First-principles data

Within PET-OMat-S (machine-learned potential), PdAuAgCu (I-4m2) is found to have a volume of 15.7 Å³ per atom. TiSi2C3 (I-4m2) (+1.5% uniaxial strain along [001]) was studied in GGA-PBEsol, where its volume equals 11.2 Å³ per atom. HfRuIrAl (F-43m) was studied in mBEEF, where its volume equals 14.8 Å³ per atom. Within r2SCAN meta-GGA, W2Al (I4/mmm) is found to have a volume of 15.5 Å³ per atom. pyrite-type GeN2 was studied in DFT-LDA, where its volume equals 8.4 Å³ per atom. Measurements on MoN (P63mc) find a volume of 10.01 Å³/atom (diffraction). MoN (R3m) was studied in optB88-vdW, where its volume equals 10.1 Å³ per atom. Within PET-MAD-S 1.6 (machine-learned potential), Ta2VN3 (P63/mmc) is found to have a volume of 10.1 Å³ per atom. Experimentally, MgO (Fm-3m) has a volume of 9.34 Å³/atom (diffraction). MgO (R3m) was studied in vdW-DF-C09, where its volume equals 12.2 Å³ per atom.